First-principles data

| Crystal | Space group | Case | measured | Functional | Remark | ΔE_f [eV per atom] |
|---|---|---|---|---|---|---|
| LaFe2GaSn2 | P21/m, No. 11 | - | - | PBE | - | -0.28 |
| Hf4CO3 | Pmmm, No. 47 | - | - | MACE-MPA-0 (machine-learned potential) | - | -2.07 |
| NaCo2BiO6 | P4mm, No. 99 | - | - | PBE+U | - | -1.29 |
| Co3Ag3In2Bi2 | Pmm2 | - | - | PET-OMat-S (machine-learned potential) | - | 0.26 |
| K2Pb2CS | P3m1, No. 156 | - | - | PBEsol | doubtful: it includes the strain energy of another functional's geometry | 0.26 |
| RhNiGa9 | Pc, No. 7 | - | - | PBE | - | -0.25 |
| WCoSi | Amm2, No. 38 | - | - | PBE | - | -0.30 |
| CsLiNiF6 | F-43m, No. 216 | - | - | PBE | - | -2.04 |
| BiAl3O6 | Cm | - | - | PBEsol | doubtful: it includes the strain energy of another functional's geometry | -2.39 |
| Ru3Co5 | Pmm2, No. 25 | - | - | PBE | - | 0.10 |
| lead indium niobate | P4/mmm, No. 123 | - | - | MACE-MPA-0 (machine-learned potential) | - | -1.84 |
| Mn2CoFe | P4/mmm, No. 123 | - | - | SevenNet-l3i5 (machine-learned potential) | doubtful: it relaxed to a cell whose proportions differ from the given one's by over 8% | 0.05 |
| BaSrZrSnO6 | P4/nmm | - | - | PBEsol | - | -2.85 |
| Pb2Si3C3Sn2 | R3m, No. 160 | - | - | rev-vdW-DF2 | - | 0.33 |
| TiSi7C8 | P3m1, No. 156 | - | - | SevenNet-0 (machine-learned potential) | - | -0.28 |
| HoAgSe2 | I41/amd, No. 141 | - | - | MACE-MPA-0 (machine-learned potential) | - | -1.19 |
| YScAl2O6 | P-3m1, No. 164 | - | - | PBE | - | -3.24 |
| Ba2SnTiO6 | P4mm | started as Pm | - | r2SCAN | - | -2.98 |
| Co2Si | P63/mmc | - | Co2Si (Pnma): formation enthalpy = -27.6 kcal/mol (298 K, listed as formation energy) | LDA | - | -0.52 |
| BaPbRu2O6 | P4/nbm | - | - | PBEsol | - | -1.41 |
| HfTa2TiSi4 | Pmmm | - | - | PBE | doubtful: it includes the strain energy of another functional's geometry | -0.34 |
| Li2LaIn | Fm-3m, No. 225 | - | - | PBEsol | - | -0.33 |
| Ho2CoGa6Si4 | R-3m, No. 166 | - | - | PBE | - | -0.28 |
| PtAgCuAl | Pmmm, No. 47 | - | - | PET-OMat-S (machine-learned potential) | - | -0.37 |
| PbC11 | P-6m2 | - | - | LDA | doubtful: it includes the strain energy of another functional's geometry | 2.40 |
| ScInN2 | P3m1, No. 156 | - | - | PBE | - | -0.78 |
| In4TeSeS2 | Pm, No. 6 | - | - | LDA | - | -0.49 |
| PdSn4 | Ccce, No. 68 | - | formation enthalpy = -135 kJ/mol | PET-MAD-S 1.6 (machine-learned potential) | - | -0.15 |
| WPI | P-6m2, No. 187 | - | - | PET-OMat-S (machine-learned potential) | doubtful: it includes the strain energy of another functional's geometry | 0.43 |
| ScIn2GaO6 | R3, No. 146 | - | - | SevenNet-l3i5 (machine-learned potential) | - | -2.09 |
| Fe2CoPd | P2/m, No. 10 | - | - | PBE | - | 0.07 |
| CdZn2Te3 | Cm, No. 8 | Cm atomic arrangement with 44% mixed pairs | - | PBE | - | -0.44 |